First-principles data

## MoP (P63/mmc), -1.5% uniaxial strain along [1-100]
PET-OMAD-S (machine-learned potential) results
energy relative to the unstrained cell: 2.130 meV/atom
uniaxial stress, positive in tension: -3.267 GPa

## H2YGaO4 (Pm, #6), -2% (001) biaxial strain
DFT (PBE) results
electron effective mass: 0.40 electron masses

## ordered Mg0.5Zn0.5F2 (Cmmm, #65), +1.6% [010] uniaxial strain, lateral dimensions fixed
PET-MAD-S 1.6 (machine-learned potential) results
lowest optical phonon at the zone centre (negative if imaginary): 72.33 cm⁻¹

## Ba3InFeO6 (R-3c, #167)
DFT (r2SCAN) results
largest spin moment on one atom: 4.090 μB

## MgPbPt6O8 (Pm-3, #200)
LDA (VWN) results
remark: doubtful
density of states within about 0.4 eV of the Fermi level: 0.251 states/eV per atom

## PtPb (P63/mmc, #194)
DFT (r2SCAN) results
volume: 22.3 Å³ per atom
measured: volume = 21.49 Å³/atom (diffraction)

## Ga6AlAs6Sb (Cm, #8), +0.8% (001) biaxial strain
DFT (PBEsol) results
lattice constant a: 13.59 Å
lattice constant b: 4.104 Å
lattice constant c: 12.12 Å
density: 5.019 g/cm³
mean distance to the nearest neighbour: 2.479 Å
shortest distance from Ga to its first shell of neighbours: 2.464 Å

## ordered Ge0.5Si0.5O2 (Cmmm, #65)
PBEsol+U results
calculated band gap: 2.55 eV

## Cs3CoBr5 (I4/mcm, #140), +1% (001) biaxial strain
SevenNet-0 (machine-learned potential) results
energy relative to the unstrained cell: 0.367 meV/atom
mean in-plane stress, positive in tension: 0.144 GPa

## ordered Mg0.5Cd0.5Te (P3m1, #156)
WC results
volume: 34.2 Å³ per atom

## Bi3Sb2Te5 (R-3m, #166)
DFT (PBEsol) results
lattice constant a: 4.734 Å
lattice constant c: 48.00 Å
density: 8.065 g/cm³
mean distance to the nearest neighbour: 3.157 Å
shortest distance from Sb to its first shell of neighbours: 3.121 Å
longest distance from Sb to its first shell of neighbours: 3.153 Å

## CuO (P42/mmc), +2.4% uniaxial strain along [001]
DFT (PBEsol) results
density of states within about 0.2 eV of the Fermi level: 0.566 states/eV per atom
mean Fermi velocity: 2.941 10⁵ m/s

## Pt4S3Se5 (P3m1), P3m1 order with 38% unlike pairs
rev-vdW-DF2 results
volume: 19.6 Å³ per atom

## TiNbS4 (R-3m, #166)
DFT (PBEsol) results
density of states within about 0.2 eV of the Fermi level: 0.597 states/eV per atom

## PtMoTe4 (P-6m2, #187), (0001) plane strained biaxially by +2%, remaining dimensions unchanged
rev-vdW-DF2 results
density of states within about 0.2 eV of the Fermi level: 0.546 states/eV per atom
mean in-plane stress, positive in tension: 2.040 GPa

## KLiH2Te2 (Pm), -0.8% uniaxial strain along [001]
DFT (PBE) results
electron effective mass: 0.54 electron masses

## BaTiN2 (P-6m2)
DFT (PBE) results
formation energy: 0.13 eV per atom

## DyCr6In2Sn4 (Cmmm, #65)
DFT (PBE) results
formation energy: 0.09 eV per atom

## LiBaBi (P-6m2, #187)
MACE-MPA-0 (machine-learned potential) results
remark: without LO-TO splitting
highest zone-center phonon: 288 cm⁻¹

## VNb2CN2 (C2/m, #12), P = 8 GPa
DFT (PBE) results
volume: 10.0 Å³ per atom

## Ge2Bi2Se2Te3 (Cm)
optB88-vdW results
calculated band gap: 0.25 eV

## GeSc4Te7 (P-3m1, #164)
DFT (PBE) results
hole mass (harmonic mean over directions): 0.346 m_e

## Ge2Au2Te5 (P3m1), P3m1 order with 14% unlike pairs
DFT (r2SCAN) results
remark: doubtful: it includes the strain energy of another functional's geometry
energy relative to the P-3m1 order with 29% unlike pairs: -24.22 meV/atom

## Na2O (Pn-3m)
DFT (PBE) results
volume: 21.6 Å³ per atom
measured: Na2O (Fm-3m): volume = 14.25 Å³/atom (diffraction)

## Zr2Nb6C3N5 (P3m1, #156), -1.5% (0001) biaxial strain
PET-MAD-S 1.6 (machine-learned potential) results
volume: 11.5 Å³ per atom

## SrBaHf2O6 (Cmmm), on the lattice of SrBaTi2O6
vdW-DF-cx results
electron effective mass: 0.41 electron masses

## HfNbGe2O8 (I-4m2, #119)
DFT (PBE) results
remark: doubtful
density of states within about 0.4 eV of the Fermi level: 0.306 states/eV per atom

## La3NbO7 (Cmcm, #63), uniaxial [100] strain of -2.4%
DFT (r2SCAN) results
hole mass (harmonic mean over directions): 2.319 m_e
energy relative to the unstrained cell: 4.798 meV/atom
uniaxial stress, positive in tension: -4.196 GPa

## NaGa4 (I4/mmm, #139), uniaxial [001] strain of +0.5%
AM05 results
lowest optical phonon at the zone centre (negative if imaginary): 52.09 cm⁻¹

## ordered HfTa0.5Nb0.5C2 (C2/m, #12), -0.5% (001) biaxial strain
PET-OMat-S (machine-learned potential) results
volume: 11.8 Å³ per atom

## Co4AlSiO8 (F-43m, #216), uniaxial [111] strain of -2.4%
PET-OMat-S (machine-learned potential) results
energy relative to the unstrained cell: 3.809 meV/atom
uniaxial stress, positive in tension: -4.973 GPa

## Ge5Sn7 (P3m1)
PBEsol+SOC results
remark: doubtful: it includes the strain energy of another functional's geometry
formation energy: 0.09 eV per atom